Simulation summary

| Compound | Space group | System | Functional | Remark | Result | experimental value |
|---|---|---|---|---|---|---|
| Al₄C₄Si | #186 | +3% strain along [1-100], no Poisson relaxation | DFT-PBEsol | - | lowest optical phonon at the zone centre (negative if imaginary) 80.22 cm⁻¹ | - |
| Ruddlesden-Popper F₇K₃Zn₂ | - | - | DFT-r2SCAN | - | volume 14.4 Å³ per atom | volume 14.54 Å³/atom (diffraction) |
| stannite CdCu₂GeTe₄ | - | at p = 1.5 GPa | DFT-PBEsol | - | volume 27.2 Å³ per atom | - |
| LaN₆Y₅ | #12 | - | PET-MAD-S 1.6 (machine-learned potential) | - | bulk modulus 143 GPa | - |
| GaNi₂Ta | #123 | - | vdW-DF-C09 | - | volume 12.9 Å³ per atom | GaNi2Ta (Fm-3m): volume 13.05 Å³/atom (diffraction) |
| ordered Mg₀.₇₅Zn₀.₂₅Te | #215 | +4.5% biaxial strain parallel to (111) | MS1 | - | energy relative to the unstrained cell 28.25 meV/atom; mean in-plane stress, positive in tension 2.986 GPa | - |
| CaTiPt2Sn | I-4m2 | on the lattice of CaTiPt2Al | HISS | - | calculated band gap 0.00 eV | - |
| HgSSe₃Zn₃ | #156 | - | DFT-PBEsol | - | shear modulus (Hill average) 23.68 GPa; Young's modulus (Hill average) 63.05 GPa; elastic constant C11 91.27 GPa; elastic constant C12 46.26 GPa; elastic constant C13 41.27 GPa | - |
| BiCuSr | #109 | - | r²SCAN+D3(BJ) | - | volume 27.4 Å³ per atom | - |
| MoNZr | #31 | - | DFT-PBEsol | - | formation energy -0.92 eV per atom | - |
| Hg₃Mg₃S₄Se₂ | #156 | fixed Cd₃Hg₃S₄Se₂ cell | DFT (LDA) | - | calculated band gap 0.00 eV | - |
| Ba4AgZn | P4/mmm | - | HSE03+SOC | - | calculated band gap 0.00 eV | - |
| TiNbCu4 | Immm | - | DFT-PBEsol | doubtful: it relaxed to a cell whose proportions differ from the given one's by over 8% | volume 13.0 Å³ per atom | - |
| InPtY₂ | #123 | - | BLYP | doubtful: it includes the strain energy of another functional's geometry | formation energy -0.90 eV per atom | - |
| BaO₃Y₂ | #12 | - | DFT-HSE06 | - | density of states within about 0.4 eV of the Fermi level 0.306 states/eV per atom | - |
| SSe₂Sr₃ | #71 | - | DFT-PBEsol | - | lowest optical phonon at the zone centre (negative if imaginary) 90.99 cm⁻¹; mean electronic relative permittivity 5.236; long-wavelength refractive index (mean over directions) 2.288 | - |
| CdK₂S₄Si | #5 | - | DFT-HSE06 | - | formation energy -1.09 eV per atom | - |
| Mg2SnPbPAs3 | P1 | - | DFT-PBEsol | doubtful: the gap is so narrow that the bands may be inverted | mean electron effective mass 0.04 electron masses | - |
| NbO₄Tl | #13 | - | HSE12s+SOC | - | volume 12.5 Å³ per atom | - |
| AgHfZnZr | #99 | - | HISS | - | calculated band gap 0.00 eV | - |
| GeSb₂Te₄ | #160 | +2.25% [1-100]/[0001] shear strain | optB86b-vdW | - | energy relative to the unstrained cell 0.752 meV/atom; shear stress 0.362 GPa | - |
| InNi₃Sn₂ | #191 | -1.5% biaxial strain parallel to (0001) | DFT-PBEsol | - | lowest optical phonon at the zone centre (negative if imaginary) 80.74 cm⁻¹ | - |
| Pb2CdO2I2 | C2/m | - | G0W0+BSE | - | refractive index at 589 nm with excitons 2.797 | - |
| KInS2 | R3m | - | DFT (LDA) | doubtful | mean electron effective mass 0.21 electron masses | - |
| Lu₃Sb₂Te₂Y | #8 | - | DFT-PBEsol | - | volume 27.2 Å³ per atom | - |
| GaRhTiZn | #119 | - | DFT-HSE06 | - | calculated smallest direct gap 1.403 eV | - |
| CuHfSn | #186 | - | optB88-vdW | - | density of states within about 0.2 eV of the Fermi level 0.383 states/eV per atom | - |
| Mg₂OS₃Sn | #8 | +5.4% [001]/[010] shear strain | DFT-r2SCAN | - | energy relative to the unstrained cell 3.997 meV/atom; shear stress 1.104 GPa | - |
| NiSi₂ | #225 | +2% [110] uniaxial strain | MACE-MPA-0 (machine-learned potential) | - | lowest optical phonon at the zone centre (negative if imaginary) 250.8 cm⁻¹ | - |
| Ag2CdGeS4 | I-42m | - | DFT (LDA) | without LO-TO splitting | highest zone-center phonon frequency 369 cm⁻¹ | - |
| WCo3Al2 | P4/mmm | -1.5% biaxial strain in the (001) plane | DFT-r2SCAN | without LO-TO splitting | highest zone-center phonon frequency 408 cm⁻¹ | - |
| La4Ag3Zn | P4/mmm | at 2 GPa | DFT-HSE06 | - | volume 27.0 Å³ per atom | - |